Computed values

Compound & Space group & Case & lab value & Theory & Calculated smallest direct gap [eV] \\
\hline
Hf2GeSiO8 & I-4m2 & - & - & HSE06@PBE & 6.813 \\
SnSi$_5$C$_6$ & P3m1, #156 & -1% strain applied along the [0001] axis & - & revPBE+D3(BJ) & 2.606 \\
Ba$_3$Pb$_2$ & P4$_3$2$_1$2, #96 & - & - & HSE06 & 0.890 \\
Ag$_3$In$_2$CoO$_6$ & C2/m, #12 & - & - & HSE03 & 2.141 \\
GaAlN2 & R3m & on the lattice of InAlN2 & - & LDA & 1.713 \\
InGa$_2$Al$_3$N$_6$ & Cm, #8 & - & - & GW (G0W0@PBE) & 3.636 \\
Ga$_3$P$_2$As & Cc, #9 & (001) biaxial strain, ε = -3% & - & GW (G0W0@PBE) & 2.317 \\
ScTaO$_4$ & P$\bar{4}$m2, #115 & fixed AlTaO$_4$ cell & - & GW (G0W0@PBE) & 4.450 \\
W$_3$MoO$_{12}$ & Amm2, #38 & -2.4% strain applied along the [010] axis & - & PBE0@PBE & 2.592 \\
Ta$_2$O$_5$ & Cmmm, #65 & - & Ta2O5 (Amm2): band gap = 4.0 eV (powder, diffuse reflectance) & PBEsol & 2.731 \\
AlN & - & - & band gap = 6.0 eV (wurtzite, 300 K) & HSE06 & 5.691 \\
Ca2BiTaO6 & Pmm2 & - & - & GW (G0W0@PBE) & 3.277 \\